First-principles data

C6H10N2O4 in Ibam, under 8 GPa by MACE-MPA-0+D3(BJ) (machine-learned potential) -> cell volume per atom 7.0 Å³ per atom [experiment: C6H10N2O4 (Ibam) at ambient pressure: volume = 8.17 Å³/atom (293 K, diffraction)]